Computed values

In experiments on Cd2SnO4 (Pbam), a = 5.546, b = 9.888, c = 3.193 Å (diffraction, on the paper's own axes). We ran PBE on dicadmium stannate (Pbam) and found that its lattice constant a is 5.661 Å, its lattice parameter b is 10.13 Å, its unit-cell parameter c is 3.248 Å, its crystal density is 7.265 g/cc, its mean nearest-neighbor separation is 2.162 Å and its average distance between Sn and its 6 nearest neighbours is 2.120 Å.
We ran PBEsol on a barium-on-potassium substitution (Ba_K) (next to 6 Cl) in K4Cl3Br (R-3m) (under +1% of biaxial strain in the (0001) plane ({111} on the underlying cubic axes), 1 in 16) and found that its lattice constant a is 4.511 Å, its unit-cell parameter c is 44.35 Å, its average distance from the impurity site to the 6 nearest atoms is 3.060 Å and its relative change in volume per atom is 2.281 %.
When a chromium-on-tungsten substitution (Cr_W) in WSiC2 (P63mc) (1 in 8) is calculated with PBE, the lattice constant a is 3.109 Å, the unit-cell parameter c is 11.16 Å, the average distance from the impurity site to the 4 nearest atoms is 2.000 Å and the relative change in volume per atom is -0.860 %.
When CuAu-type PtNi is calculated with PBE, the lattice constant a is 2.720 Å, the unit-cell parameter c is 3.622 Å, the crystal density is 15.73 g/cc, the mean nearest-neighbor separation is 2.642 Å and the minimum interatomic distance is 2.642 Å.
When LiInO (Cmmm) (under -0.8% of biaxial strain in the (110) plane (on the ordered crystal's own axes)) is calculated with LDA, the lattice constant a is 4.112 Å, the lattice parameter b is 4.195 Å and the unit-cell parameter c is 4.388 Å.
We ran PBE on Nb2W (P-3m1) (under +1% of biaxial strain in the (0001) plane ({111} on the underlying cubic axes)) and found that its lattice constant a is 4.647 Å and its unit-cell parameter c is 2.790 Å.
In the lab, NiY (Pnma) shows a = 7.156, b = 4.124, c = 5.515 Å (diffraction, on the paper's own axes). When FeB-type NiY is calculated with PBE, the lattice constant a is 7.171 Å, the lattice parameter b is 4.117 Å, the unit-cell parameter c is 5.499 Å, the crystal density is 6.038 g/cc, the mean nearest-neighbor separation is 2.700 Å and the minimum interatomic distance is 2.514 Å.
Experimentally, NbC (Fm-3m) has a density of 7.788 g/cm³. When columbium carbide (F-43m) is calculated with PBE, the lattice constant a is 4.837 Å, the crystal density is 6.159 g/cc, the mean nearest-neighbor separation is 2.094 Å and the minimum interatomic distance is 2.094 Å.
We ran PBEsol on Ga2NP (Pmn21) and found that its lattice constant a is 3.482 Å, its lattice parameter b is 6.156 Å, its unit-cell parameter c is 5.698 Å, its crystal density is 5.014 g/cc, its mean nearest-neighbor separation is 2.055 Å and its minimum interatomic distance is 1.961 Å.
When SnCu2Ag (Amm2) is calculated with PBEsol, the lattice constant a is 4.374 Å, the lattice parameter b is 5.664 Å and the unit-cell parameter c is 9.958 Å.
When AgCaPO4 (Cmcm) is calculated with PBEsol, the lattice constant a is 5.639 Å, the lattice parameter b is 9.131 Å and the unit-cell parameter c is 6.899 Å.
When a sheet of InSb3Te6 is calculated with PBEsol, the lattice constant a is 4.243 Å, the lattice parameter b is 7.288 Å and the out-of-plane distance between the outermost atoms is 7.303 Å.
When a bromine-on-selenium substitution (Br_Se) in GaInSeTe (R3m) (under -2.4% of biaxial strain in the (0001) plane (on the ordered crystal's own axes), 1 in 7) is calculated with PBE+D3(BJ), the lattice constant a is 3.962 Å, the unit-cell parameter c is 25.34 Å, the average distance from the impurity site to the 3 nearest atoms is 2.825 Å and the relative change in volume per atom is 0.016 %.
When W3Hf3C5 (Cm) is calculated with r2SCAN, the lattice constant a is 5.475 Å, the lattice parameter b is 9.467 Å and the unit-cell parameter c is 5.495 Å.
We ran r2SCAN+D3(BJ) on In2Ga2Se3Te (P3m1) and found that its lattice constant a is 3.967 Å and its unit-cell parameter c is 16.76 Å.
We ran PBE on Au substituting for Ni in MnP-type NiSi (Pnma) (25% Au) and found that its lattice constant a is 5.267 Å, its lattice parameter b is 3.502 Å, its unit-cell parameter c is 5.849 Å, its average distance from the impurity site to the 10 nearest atoms is 2.658 Å and its relative change in volume per atom is 10.31 %.
We ran PBE on GeSnO4 (P21/c) and found that its lattice constant a is 5.538 Å, its lattice parameter b is 4.692 Å, its unit-cell parameter c is 5.553 Å, its crystal density is 6.362 g/cc, its mean nearest-neighbor separation is 1.935 Å and its β angle of the conventional unit cell is 112.5 °.
When Al3BSb2As2 (Pmm2) is calculated with PBE, the lattice constant a is 4.041 Å, the lattice parameter b is 4.050 Å and the unit-cell parameter c is 11.73 Å.
When AlScN2 (R-3m) is calculated with PBEsol, the lattice constant a is 3.033 Å and the unit-cell parameter c is 14.70 Å.
We ran PBEsol on a fluorine-on-nitrogen substitution (F_N) (next to 3 Hf and 3 Zr) in TiZrHfN3 (P3m1) (1 in 12) and found that its lattice constant a is 3.155 Å, its unit-cell parameter c is 7.646 Å, its average distance from the impurity site to the 6 nearest atoms is 2.387 Å and its relative change in volume per atom is 1.297 %.
We ran r2SCAN on Ta substituting for Zr in ZrTiSi4 (F222) (1 in 6) and found that its lattice constant a is 4.929 Å, its lattice parameter b is 8.459 Å, its unit-cell parameter c is 8.728 Å, its average distance from the impurity site to the 10 nearest atoms is 2.713 Å and its relative change in volume per atom is -1.298 %.
We ran r2SCAN on Ga4NP3 (P-4m2) and found that its lattice constant a is 3.704 Å and its unit-cell parameter c is 10.33 Å.
We ran PBE on InAlN2 (R-3m) and found that its lattice constant a is 3.103 Å and its unit-cell parameter c is 15.42 Å.
When a fluorine-on-carbon substitution (F_C) (site 3 of 3) in Ti8C5 (R-3m) (1 in 10) is calculated with PBEsol, the lattice constant a is 6.102 Å, the unit-cell parameter c is 14.65 Å, the average distance from the impurity site to the 6 nearest atoms is 2.241 Å and the relative change in volume per atom is 0.390 %.